Computed values

formula  space group  measured  method  volume [Å³ per atom]
AuCu3-type Pd3Lu  -  volume 16.43 Å³/atom (diffraction)  r²SCAN  17
cubic NiS2  -  volume 15.24 Å³/atom (135 K, diffraction)  r2SCANh  16
Ag5SbS4  No. 36  volume 20.87 Å³/atom (diffraction)  BEEF-vdW  23
NiLu  No. 62  -  AM05  18